PBE predicts that YMn12B6 in R-3m has a maximum site-projected spin moment of 1.590 Bohr magnetons.

LDA gives CrN in I4/mmm (biaxially strained by -1.2% in the (001) plane) a maximum site-projected spin moment of 1.481 Bohr magnetons, a total energy per atom referenced to zero strain of 6.134 meV atom⁻¹ and an average of the two in-plane principal stresses (tension taken as positive) of -10.07 GPa. When unstrained CrN (orthorhombic antiferromagnetic, Pnma) is measured, the ordered moment is 2.36 μB (for Cr, neutron diffraction).

PBEsol gives ZnNiC2O6 in R-3 a maximum site-projected spin moment of 1.610 Bohr magnetons.

PBEsol gives an ultrathin sheet of VSSe (keeping the MoSSe lattice) a maximum site-projected spin moment of 0.708 Bohr magnetons.

PBEsol gives NiVBiO6 in Cc a maximum site-projected spin moment of 0.895 Bohr magnetons.

PBEsol predicts that Ba2SrIrO6 in Fm-3m (uniaxial [001] strain of -3%, laterally clamped) (remark: not the ground state) has a maximum site-projected spin moment of 0.000 Bohr magnetons, a total energy per atom referenced to zero strain of 12.51 meV atom⁻¹ and a σ (uniaxial, tension positive) of -8.829 GPa.

PBE+U predicts that perovskite LaNiO3 in R-3c has a maximum site-projected spin moment of 1.430 Bohr magnetons.

PBEsol gives MnCr2O4 in F-43m (+1% biaxial strain in the (001) plane) a maximum site-projected spin moment of 3.813 Bohr magnetons, a total energy per atom referenced to zero strain of 1.443 meV atom⁻¹ and an average of the two in-plane principal stresses (tension taken as positive) of 2.200 GPa.

r2SCAN gives KFeBO3 in P2_12_12_1 a maximum site-projected spin moment of 3.610 Bohr magnetons.

PBE+U gives BaSrV2O7 in Immm a maximum site-projected spin moment of 0.000 Bohr magnetons.

BLYP gives SrMnO3 in Pm-3m (keeping the SrVO3 lattice) a maximum site-projected spin moment of 2.481 Bohr magnetons. In the lab, unstrained SrMnO3 (cubic perovskite, Pm-3m) shows an ordered moment of 2.6 μB (for Mn).

PBE+U predicts that Na6CuCrF12 in R-3 has a maximum site-projected spin moment of 2.910 Bohr magnetons.

PBE gives La2Ni3Ge5 in Ibam a maximum site-projected spin moment of 0.000 Bohr magnetons.

PBEsol gives K2NiF4 in I4/mmm (+3.38% shear strain between [100] and [001]) a maximum site-projected spin moment of 1.537 Bohr magnetons, a total energy per atom referenced to zero strain of 0.919 meV atom⁻¹ and a τ of 0.593 GPa. As measured, unstrained K2NiF4 (K2NiF4 type, I4/mmm) has an ordered moment of 2 μB (for Ni).

PBE+U predicts that Sr3MnSnO6 in R-3c has a maximum site-projected spin moment of 4.590 Bohr magnetons.

HSE06 gives Cr3Se4 in C2/m (keeping the Cr3Te4 lattice) a maximum site-projected spin moment of 3.716 Bohr magnetons.

r2SCAN+rVV10 gives La2FeAlO6 in P4/mmm a maximum site-projected spin moment of 4.129 Bohr magnetons.

PBE+U predicts that Li3V2SbO6 in C2/m has a maximum site-projected spin moment of 1.842 Bohr magnetons.

HSE06 predicts that CrSbO4 in Cmcm (remark: not the ground state) has a maximum site-projected spin moment of 2.885 Bohr magnetons.

LDA predicts that Ti2CoCu in P4/mmm (+1% (100) biaxial strain, out-of-plane dimension fixed) (remark: doubtful) has a maximum site-projected spin moment of 0.000 Bohr magnetons.

PBEsol+U gives rhodochrosite (MnCO3) in R-3c (spins alternating (0001) planes) a maximum site-projected spin moment of 4.636 Bohr magnetons. Measurements on MnCO3 (calcite, R-3c) find an ordered moment of 5 μB (for Mn).

PBE predicts that Mn5Sn3Ge4 in I4mm has a maximum site-projected spin moment of 2.400 Bohr magnetons.

PBE+U gives Ba5MoV4O15 in Cmmm a maximum site-projected spin moment of 1.490 Bohr magnetons.

revTPSS gives B2 NiGa (keeping the NiAl lattice) a maximum site-projected spin moment of 0.000 Bohr magnetons and a Poisson's ratio ν_H in the Hill approximation of 0.363.

PBEsol+U gives ZnNi3O4 in R-3m (biaxially strained by -1% in the (0001) plane) a maximum site-projected spin moment of 1.702 Bohr magnetons.

PBE gives MgMnSe2 in Cm a maximum site-projected spin moment of 4.347 Bohr magnetons.

r2SCAN gives Rb2TlVO4 in P2_1/m a maximum site-projected spin moment of 0.000 Bohr magnetons.

PBEsol gives Nb3VO8 in Cmmm (uniaxial [010] strain of -3%, laterally clamped) (remark: not the ground state; doubtful: the result may have an error that comes from the set-up or the analysis) a maximum site-projected spin moment of 1.346 Bohr magnetons.

r2SCAN predicts that YFeGeO5 in P1 has a maximum site-projected spin moment of 3.930 Bohr magnetons.

PBE0 predicts that M'-DyTaO4 has a maximum site-projected spin moment of 4.910 Bohr magnetons.

PBE+U gives K2Ni3O4 in C2/c a maximum site-projected spin moment of 1.760 Bohr magnetons.

r2SCAN predicts that Ba6Y2Co4O15 in C2 has a maximum site-projected spin moment of 2.920 Bohr magnetons.